Simulation summary

| crystal | space group | method | V/N [Å³/atom] | experiment |
|---|---|---|---|---|
| Ga3Cu2La2 | Cmcm | DFT (r2SCAN) | 21 | - |
| Ni3Sn | Pmmn | DFT (r2SCAN) | 13 | Ni3Sn (Fm-3m): volume 13.37 Å³/atom (diffraction) |
| IrCo3Hf2 | R-3m | DFT (r2SCAN) | 15 | - |
| Al4Pt3Ca2Ge | P-4m2 | DFT (r2SCAN) | 19 | - |